Computed values

Co2 Rh1 Ta1 in P4/mmm, #123 | r2SCAN meta-GGA | density of states within about 0.2 eV of the Fermi level 0.650 states/eV per atom | mean Fermi velocity 3.559 10⁵ m/s
Al1 B2 N3 in C2/m, #12 | DFT-LDA (remark: doubtful: it includes the strain energy of another functional's geometry) | energy of formation -1.37 eV/atom
Bi1 K1 O6 Zr2 in Pmm2, #25, +3.6% strain along [010], no Poisson relaxation | PBE0@PBE | calculated band gap 5.26 eV
NaZnP in P4/nmm, -1.5% uniaxial strain along [001] | DFT (PBE) | uniaxial stress, positive in tension -0.996 GPa
Al2 Cd2 Li1 in P4/nmm, #129 | SevenNet-l3i5 (machine-learned potential) | volume 22.0 Å³/atom
NiCu2Al in F-43m | revPBE | volume 12.4 Å³/atom
CdSiP2 in R3m | AM05 | density of states within about 0.2 eV of the Fermi level 0.274 states/eV per atom | mean Fermi velocity 3.616 10⁵ m/s
Al1 I8 Mg2 Tl1 in Cmmm, #65 | PBE+D4 | calculated smallest direct gap 0.943 eV
alpha-YbH2, ε_[100] = +2%, uniaxial | DFT (PBEsol) (remark: doubtful) | lattice constant a 5.739 Å | lattice constant b 3.464 Å; vs lab value: YbH2 (Pnma): a = 5.871, b = 3.561, c = 6.763 Å (diffraction, on the paper's own axes)
Al2 P1 Sb1 in P-4m2, #115, sheared by +2.4% between the [110] and [001] axes | revPBE | calculated smallest direct gap 0.649 eV
Cd4 S3 Se1 in P-43m, #215, ε_[110] = -1%, uniaxial | DFT (PBE) | hole mass (harmonic mean over directions) 0.249 m_e | energy relative to the unstrained cell 0.514 meV/atom | uniaxial stress, positive in tension -0.473 GPa
2H-CuGaO2 | DFT (PBE) | energy relative to the Cmmm (form 1) structure -210.5 meV/atom
zinc-blende AlAs in F-43m, #216, (111) plane strained biaxially by +2%, remaining dimensions unchanged | DFT (PBEsol) | energy relative to the unstrained cell 9.737 meV/atom | mean in-plane stress, positive in tension 3.278 GPa
As2 Li1 O7 Sc1 in C2, #5, ε_[100] = -1.2%, uniaxial | DFT (PBEsol) | volume 12.4 Å³/atom
GeSi2S6 in C222 | MACE-MPA-0 (machine-learned potential) | energy of formation -0.30 eV/atom
Ag2 Br1 Cl4 Li3 in R3m, #160 | MACE-MPA-0 (machine-learned potential) | bulk modulus 23 GPa
Cu6 Ir3 Pt1 in P-6m2, #187 | PBE+D3(BJ)-ATM | calculated band gap 0.00 eV
Cd2 Cl6 Zn1 in P-3m1, #164, ε_[11-20] = +3%, uniaxial | PBE+D3(BJ) | mean electron mass 0.37 m_e
Mo1 Ta3 in P4/mmm, #123, -1.5% (001) biaxial strain | PET-OMAD-S (machine-learned potential) | volume 16.8 Å³/atom
rock-salt LuTe | DFT (PBEsol) | elastic constant C44 3.24 GPa | Poisson's ratio (Hill average) 0.370
Ir3 Mn1 in Cmcm, #63 | DFT (PBEsol) | net moment 0.00 μB/atom
hcp Au | DFT (PBE) | volume 18.0 Å³/atom; vs lab value: volume = 17.77 Å³/atom (diffraction)
Bi2 Ge2 Te5 in R3m, #160 | PBE0 | calculated smallest direct gap 0.897 eV
Al2 Co1 Cu1 in P4/mmm, #123, ε_[001] = +3%, uniaxial | MACE-MPA-0 (machine-learned potential) | volume 12.4 Å³/atom
Co2 Rh1 in I4/mcm, #140 | DFT (PBE) (remark: doubtful: it includes the strain energy of another functional's geometry) | energy of formation 0.42 eV/atom
Te4 W1 Zr1 in Pc, #7 | DFT (PBE) | volume 28.3 Å³/atom
Pt1 S2 Se2 Zr1, sheet, fixed ZrSnS2Se2 cell | DFT (PBEsol) | mean distance to the nearest neighbour 2.486 Å | height between the outermost atoms 2.995 Å | mean distance from the Pt site to its 6 nearest neighbours 2.491 Å
CuH in P63mc, +2% biaxial strain in the (10-10) plane | DFT-LDA | lowest optical phonon at the zone centre (negative if imaginary) 86.89 cm⁻¹
Al1 Ga1 N2 in P3m1, #156, -3% (11-20) biaxial strain | PET-MAD-S 1.6 (machine-learned potential) | volume 10.5 Å³/atom
Hf1 O6 Pb2 Ti1 in P4mm, #99, -1.5% (100) biaxial strain | PBEsol+U | volume 13.1 Å³/atom
Cd2 Na1 in Fd-3m, #227 | DFT (PBE) | density of states within about 0.2 eV of the Fermi level 0.335 states/eV per atom
O4 Sn3 Zn1 in Pm-3m, #221 | SevenNet-l3i5 (machine-learned potential) | shear modulus (Hill average) 22.16 GPa | Young's modulus (Hill average) 63.05 GPa | elastic constant C11 174.0 GPa | elastic constant C12 117.4 GPa | elastic constant C44 18.78 GPa